V4La11O26 (space group P-1, triclinic); r2SCAN; calculated band gap 0.00 eV
SiTe (space group R-3m); r2SCAN+rVV10; bulk modulus K 33 GPa
NiMn3Nb2 (space group P63/mmc, hexagonal); r2SCAN; theoretical density 7.96 g/cm³; energy relative to the most stable decomposition products 22 meV atom⁻¹; cohesive energy 4.63 eV per atom; DOS at the Fermi level 0.95 per eV per atom
ordered CaZr0.5Ti0.5SiO5 (space group P-1, triclinic); r2SCAN; volume 12.1 Å³ per atom
SnOs (space group P213, cubic), (100) surface plane; r2SCAN; specific surface energy 1.04 J/m^2
Al3CoY3 (space group C2/m, monoclinic); r2SCAN; highest magnetic moment on any atom 1.22 μ_B; saturation magnetic polarisation J_s 0.00 T; magnitude of the spin polarization at the Fermi level 0.00 %; magnetic energy difference ΔE = E_other − E_FM (lowest-energy other order) -13 meV per magnetic atom
ordered Mg0.5Cd0.5Se (space group Pmn21, orthorhombic); r2SCAN+rVV10; formation energy -1.09 eV per atom
AlCo6Mn5 (space group Cmmm, orthorhombic), (130) surface plane; r2SCAN; specific surface energy 2.25 J/m^2
Sn2GaGd (space group P4/mmm, tetragonal); r2SCAN; highest magnetic moment on any atom 7.13 μ_B; saturation magnetic polarisation J_s 0.00 T; magnitude of the spin polarization at the Fermi level 0.00 %; magnetic energy difference ΔE = E_other − E_FM (lowest-energy other order) -24 meV per magnetic atom
LaAs5O9 (space group Cm, monoclinic); HSE06; calculated minimum direct energy gap 2.82 eV
Th2YSi2 (space group P4/mbm, tetragonal), (301) surface plane; r2SCAN; vacuum work function 3.21 eV
In4Ni4Sr3 (space group I-43m, cubic); LDA; bulk modulus K 76 GPa
CoTi5 (space group Cmcm, orthorhombic), (100) surface plane, no spin; r2SCAN; specific surface energy 2.08 J/m^2
V2S3 (space group P21/m, monoclinic); r2SCAN; formation energy -1.22 eV per atom
Ni2Y5As (space group I4/mcm, tetragonal); r2SCAN; net magnetization 0.00 μB per atom
VZnO3 (space group C2/c, monoclinic), start: r²SCAN+U; spin-polarised G0W0@r2SCAN+U (with r2SCAN+U's spin-orbit coupling added); E(lowest unoccupied d) − E_C (G₀W₀/r²SCAN+U, with SOC) 0.00 eV
ramsdellite TiO2 (space group Pnma); HSE06; calculated minimum direct energy gap 4.28 eV; theoretical density 3.89 g/cm³; energy relative to the most stable decomposition products 62 meV atom⁻¹ [expt.: density = 3.87 g/cm³ (TiO2-R (ramsdellite)); TiO2 (anatase, I41/amd): smallest direct gap = 3.98 eV (experiment quoted from earlier work)]
NiK2O2 (space group I4/mmm, tetragonal); r2SCAN+U; shear modulus 16 GPa; elastic modulus 42 GPa
MoNb2Hf (space group Immm, orthorhombic); r2SCAN; net magnetization 0.00 μB per atom
Sr(OH)Cl (space group P63mc), (11-20) surface; r2SCAN; specific surface energy 0.51 J/m^2
Mn8VHf3 (space group P3m1, trigonal); PBEsol+DMFT at 600 K with a fixed double counting, paramagnetic; gap in the paramagnetic DMFT spectral function 0.0 eV; DMFT mass renormalization 2.76; linear specific-heat coefficient γ (DMFT, per f.u.) 162.4 mJ/(mol K²); max. local √⟨m_z²⟩ (DMFT) 2.60 μ_B; largest long-lived local moment along one axis in paramagnetic DMFT 1.58 μ_B
CaMoO4 (space group F-43m); r2SCAN; bulk modulus K 41 GPa [expt.: CaMoO4 (I41/a): bulk modulus = 80 GPa]
CoFeB2 (space group Pmc21, orthorhombic); r2SCAN+DMFT at 600 K with a fixed double counting, paramagnetic; gap in the paramagnetic DMFT spectral function 0.0 eV; max. local √⟨m_z²⟩ (DMFT) 1.80 μ_B; largest long-lived local moment along one axis in paramagnetic DMFT 0.64 μ_B
CaLiN (space group Pnma, orthorhombic), (201) surface plane; r2SCAN; specific surface energy 0.89 J/m^2
NiSrSi3 (space group I4mm, tetragonal); r2SCAN; shear modulus 62.8 GPa; elastic modulus 155 GPa
Al12AgEr4 (space group Im-3m, cubic); r2SCAN; theoretical density 5.74 g/cm³; energy relative to the most stable decomposition products 9 meV atom⁻¹; DOS at the Fermi level 0.32 per eV per atom
BaKBr3 (space group R-3, rhombohedral); diffusion Monte Carlo on cohesion (with LDA's fixed nodes, against r2SCAN); DMC correction to the cohesive energy 0.05 eV per atom
K2B12H12 (space group Fm-3); diffusion Monte Carlo on cohesion (with LDA's fixed nodes, against r2SCAN); DMC correction to the cohesive energy -0.05 eV per atom
CuPt4Fe3 (space group P4/mmm, tetragonal); r2SCAN; formation energy -0.31 eV per atom
SnTi2C MAX phase; r2SCAN; intrinsic resistivity at 300 K 14.0 μΩ-cm
TlNaCs2F6 (space group Fm-3m, cubic); r2SCAN; bulk modulus K 39 GPa
MgInGaSe4 (space group I-4); r2SCAN+rVV10; calculated band gap 2.06 eV